Simulation summary

| Formula | Symmetry | System | Theory | Remark | Result | measured |
|---|---|---|---|---|---|---|
| tetragonal La₂Ir₄GaSn₃ | P4̄m2, #115 | - | DFT (PBEsol) | - | lowest optical phonon at the zone centre (negative if imaginary) 33.67 cm⁻¹ | - |
| trigonal La₆Co₂Mn | P3̄1m, #162 | - | HISS | - | computed band gap 0.00 eV | - |
| orthorhombic Cr₃Cu | Cmmm, #65 | - | r2SCAN+rVV10 | - | formation energy 0.35 eV per atom | - |
| HfZrTaSe6 | P3m1 | +0.5% biaxial strain in the (0001) plane | rev-vdW-DF2 | - | computed band gap 0.00 eV | - |
| Ta2FeIr2CoAl2 | P-4m2 | - | r2SCAN meta-GGA | - | density of states within about 0.2 eV of the Fermi level 0.331 states/eV per atom; spin polarisation near the Fermi level 97.88 %; largest spin moment on one atom 1.553 μB | - |
| LuAlH6 | R-3m | at 6 GPa | DD-r2SCANH | - | computed band gap 3.43 eV | - |
| trigonal B₂Al₄N₅As | P3m1, #156 | - | PET-OMat-S (machine-learned potential) | - | elastic constant C44 11.21 GPa; Poisson's ratio (Hill average) 0.297 | - |
| tetragonal Mn₂Ni₂Au | P4/mbm, #127 | - | r2SCAN meta-GGA | - | density of states within about 0.2 eV of the Fermi level 0.515 states/eV per atom; spin polarisation near the Fermi level -26.57 %; largest spin moment on one atom 3.692 μB | - |
| triclinic Ag₂CdSiSeTe₃ | P1, #1 | P1 order with 42% unlike pairs | DFT-LDA | - | computed band gap 0.00 eV | - |
| monoclinic Mo₄N₃ | C2/m, #12 | - | DFT (PBEsol) | - | elastic Debye temperature 612.8 K | - |
| C8H9NSe | P-1 | -0.75% biaxial strain in the (001) plane | MS-B86bl | - | computed smallest direct gap 2.332 eV | - |
| orthorhombic Cs₂PbTe₂ | Ibam, #72 | +1.2% biaxial strain in the (001) plane | DFT (PBEsol) | - | volume 49.9 Å³ per atom | - |
| Sn2GeSe6 | - | sheet, +1% biaxial strain in its plane | PBEsol+D3(BJ) | - | electron affinity 5.45 eV | - |
| rhombohedral Bi₃SbTe₆ | R3̄m, #166 | R-3m order with 17% unlike pairs | r2SCAN+rVV10 | - | hole mass (harmonic mean over directions) 0.210 m_e; energy relative to the R3m order -0.042 meV/atom | - |
| trigonal PdNi₂ | P3̄m1, #164 | +1.5% biaxial strain in the (0001) plane | WC | - | magnetic moment 0.57 μB per atom | - |
| hexagonal zirconium monotelluride (ZrTe) | P6₃mc, #186 | - | HSE06 hybrid DFT | - | formation energy -0.48 eV per atom | - |
| tetragonal MnFe₄Al₃ | P4/mmm, #123 | +2% uniaxial strain along [001], other dimensions held | DFT (PBEsol) | - | computed band gap 0.00 eV | - |
| tetragonal Co₂PtNi | P4/mmm, #123 | -2.4% biaxial strain in the (001) plane, other dimensions held | OFR2 | - | computed band gap 0.00 eV | - |
| FeCl2F6 | R-3 | at 3 GPa | rev-vdW-DF2 | - | magnetic moment 0.22 μB per atom | - |
| trigonal Ga₅AlN₃As₃ | P3m1, #156 | +1.2% biaxial strain in the (0001) plane | r2SCAN meta-GGA | - | density of states within about 0.4 eV of the Fermi level 0.090 states/eV per atom; energy relative to the unstrained cell 3.112 meV/atom; mean in-plane stress, positive in tension 2.541 GPa | - |
| hexagonal CrV₂WN₄ | P6̄m2, #187 | +3% uniaxial strain along [0001] | DFT (PBEsol) | - | volume 8.9 Å³ per atom | - |
| rhombohedral lanthanum aluminate | R3̄c, #167 | - | HSE06 hybrid DFT | - | formation energy -3.50 eV per atom | formation enthalpy -3588 kJ/mol for La2Al2O6, or -3.7185 eV/atom (298 K) |
| orthorhombic BaSrRhH₅ | Imm2, #44 | +1.2% uniaxial strain along [100] | HSE06 hybrid DFT | - | volume 15.1 Å³ per atom | - |
| Y4HfAu5 | P4/mmm | on the lattice of Y4HfRh5 | DFT (PBEsol) | - | density of states within about 0.2 eV of the Fermi level 0.688 states/eV per atom | - |
| cubic indium(I) bromide (InBr) | Fm3̄m, #225 | - | DFT-LDA | - | volume 32.8 Å³ per atom | InBr (Cmcm): volume 32.67 Å³/atom (diffraction) |
| monoclinic TaPtGe | P2₁/m, #11 | - | HISS+SOC | - | volume 15.9 Å³ per atom | - |
| rhombohedral Pb₃Sn₂SSe₄ | R3m, #160 | - | r2SCAN meta-GGA | doubtful: the gap is so narrow that the bands may be inverted | hole mass (harmonic mean over directions) 0.081 m_e | - |
| Ba2SnSeS6 | Pmn21 | - | DFT (PBEsol) | - | electron effective mass 1.07 electron masses | - |
| Rb2KCu3Bi2 | R-3m | on the lattice of Rb2KCu3Sb2 | r2SCAN meta-GGA | - | onset of strong absorption (10 per μm) 1.884 eV; reflectance at 589 nm 39.14 %; refractive index at 589 nm 4.056; extinction coefficient at 589 nm 1.045; refractive index at 193 nm 1.115; extinction coefficient at 193 nm 1.449 | - |
| ScBiO4 | Cmmm | +1% biaxial strain in the (010) plane, other dimensions held | r2SCAN meta-GGA | - | onset of strong absorption (10 per μm) 2.402 eV; reflectance at 589 nm 19.29 %; refractive index at 589 nm 2.509; extinction coefficient at 589 nm 0.348; refractive index at 193 nm 2.310; extinction coefficient at 193 nm 1.528 | - |
| rhombohedral Rb₂KAg₃Sb₂ | R3̄m, #166 | - | HLE16 | - | hole mass (harmonic mean over directions) 1.132 m_e | - |
| monoclinic Cd₇Se₆Te | C2/m, #12 | - | r2SCAN meta-GGA | - | mean distance from the Cd site to its 6 nearest neighbours 2.881 Å | - |